First-principles data

## tetragonal IrCuAl4 (space group P4/mmm)
r²SCAN results
formation energy: -0.41 eV/atom

## orthorhombic NaAs (space group P212121), external pressure of 3 GPa
TPSS results
CBM effective mass: 0.29 m_0

## rock-salt lead(II) telluride (space group Fm-3m), (001) plane strained biaxially by -1%
GW (G0W0@PBEsol) results
computed band gap: 1.01 eV
measured: unstrained PbTe (rock salt, Fm-3m): band gap 0.31 eV (300 K)

## trigonal MgGa2H8 (space group P-3m1)
rev-vdW-DF2 results
formation energy: 0.02 eV/atom

## RuNiAl2 (space group P4/mmm), -1% biaxial strain in the (001) plane
PET-OMat-S (machine-learned potential) results
average volume per atom: 12.7 Å³ per atom

## Ga5PAs4 (space group R3m)
r²SCAN results
direction-averaged hole mass m_h (harmonic mean): 0.147 m_0

## triclinic MgZn3O4 (space group P1), Cm chemical order, 42% hetero-pairs
rigid-ion Morse (force field) results
average volume per atom: 11.7 Å³ per atom

## TaNbO4 (space group P21/c), +3% uniaxial strain along [100]
r²SCAN results
electronic density of states near the Fermi level (within about 0.4 eV): 0.397 states/eV per atom
E_strain: 6.744 meV per atom
σ (uniaxial, tension positive): 6.298 GPa

## marcasite-type FeSe2 (space group Pnnm), +1% biaxial strain in the (010) plane
GW (G0W0@PBE) results
computed direct gap E_g,dir: 0.779 eV

## SnAl2HfO6 (space group P4/mmm)
MACE-MPA-0+D3(BJ) (machine-learned potential) results
Voigt–Reuss–Hill shear modulus: 120.3 GPa
modulus of elasticity (Hill average): 300.5 GPa
stiffness matrix element C11: 327.8 GPa
stiffness matrix element C12: 146.3 GPa
stiffness matrix element C13: 126.3 GPa
stiffness matrix element C33: 345.8 GPa

## cubic Zn2Cu (space group Fd-3m)
RPBE results
average volume per atom: 14.5 Å³ per atom

## CdZnS2 (space group R3m), -2.4% uniaxial strain along [0001]
PBEsol results
average volume per atom: 21.7 Å³ per atom

## hexagonal TaNb2CN2 (space group P-6m2), (0001) plane strained biaxially by +3%
PET-MAD-S 1.6 (machine-learned potential) results
E_strain: 37.74 meV per atom
mean biaxial stress (tension positive): 17.27 GPa

## orthorhombic tantalum(V) oxide (space group Pbam)
revTPSS results
remark: doubtful: it includes the strain energy of another functional's geometry
relative energy E_rel (reference: I4/mmm structure): -58.24 meV per atom

## tetragonal germanium oxide, (001) plane strained biaxially by -1%
rigid-ion Morse (force field) results
average volume per atom: 9.3 Å³ per atom
measured: unstrained GeO2 (P42/mnm): volume 9.22 Å³/atom (diffraction)

## SnC (space group P63mc)
PBE results
CBM effective mass: 0.10 m_0

## MnSi2 (space group I4/mcm)
PBE results
density ρ: 4.903 g cm⁻³
average nearest-neighbor distance ⟨d_NN⟩: 2.411 Å
lattice constant a: 5.683 Å
length of lattice vector c: 4.660 Å
average distance from the Si site to its 15 nearest neighbors: 2.779 Å
measured: MnSi2 (tetragonal): density 5.24 g/cm³

## orthorhombic hafnium orthosilicate (space group Fmmm)
r²SCAN results
lattice constant a: 5.548 Å
unit cell dimension b: 13.48 Å
length of lattice vector c: 14.99 Å
density ρ: 3.207 g cm⁻³
average nearest-neighbor distance ⟨d_NN⟩: 1.716 Å
minimum first-shell coordination distance d_min of Hf: 1.904 Å
measured: HfSiO4 (zircon type (hafnon), I41/amd): density 6.95 g/cm³ (synthetic)

## gallium(II) selenide, ultrathin sheet, biaxially strained in plane by +2%
MACE-MPA-0 (machine-learned potential) results
E_strain: 6.757 meV per atom
mean in-plane stress (σ_xx + σ_yy)/2 (negative in compression): 1.640 N/m

## orthorhombic Hf4TiB5 (space group Immm), lattice parameters set to Hf4TiC5 values
LDA results
electronic density of states near the Fermi level (within about 0.2 eV): 0.498 states/eV per atom

## HfTiO4 (space group P4/mmm)
LDA results
average volume per atom: 9.7 Å³ per atom

## tetragonal Hf3ZrO8 (space group P-4m2)
LDA results
computed direct gap E_g,dir: 4.270 eV

## trigonal TaNbC (space group P-3m1), (11-20) plane strained biaxially by -0.75%
r²SCAN results
E_strain: 2.337 meV per atom
mean biaxial stress (tension positive): -3.587 GPa

## orthorhombic MgZnSiO4 (space group Imma), (001) plane strained biaxially by -1.6%
PBEsol results
longest Zn–X distance (X = first-shell neighbor): 2.176 Å
strain perpendicular to the (001) plane: 1.760 %

## orthorhombic YSc2N3 (space group Immm)
r²SCAN results
remark: doubtful: it includes the strain energy of another functional's geometry
formation energy: -2.09 eV/atom

## trigonal CdMgSSe (space group P3m1), under biaxial strain of +1.5% in the (11-20) plane, other dimensions fixed
rSCAN results
direction-averaged hole mass m_h (harmonic mean): 0.482 m_0

## rhombohedral Ga2PSb (space group R3m)
rSCAN results
electronic density of states near the Fermi level (within about 0.2 eV): 0.019 states/eV per atom

## α-W2C (space group P-3m1), +1.6% biaxial strain in the (0001) plane
WC results
electronic density of states near the Fermi level (within about 0.2 eV): 0.452 states/eV per atom
Fermi velocity averaged over the Fermi surface: 6.953 10⁵ m/s

## rhombohedral Ag2TiWO6 (space group R3)
PET-OMAD-S (machine-learned potential) results
incompressibility: 145 GPa

## trigonal CdZnSSe (space group P3m1)
HSE06@PBE results
computed band gap: 1.44 eV
measured: Cd0.5Zn0.5S0.5Se0.5 (wurtzite, P63mc): band gap 2.43 eV (film, 300 K, optical transmission)

## Bi2Te2Se, ultrathin sheet, biaxially strained in plane by +2.4%
MACE-MPA-0 (machine-learned potential) results
remark: without LO-TO splitting
top zone-centre optical mode: 182 cm^-1

## monoclinic PtPd2NiSi4 (space group Pm), (001) plane strained biaxially by +1.5%
PBE results
average volume per atom: 14.7 Å³ per atom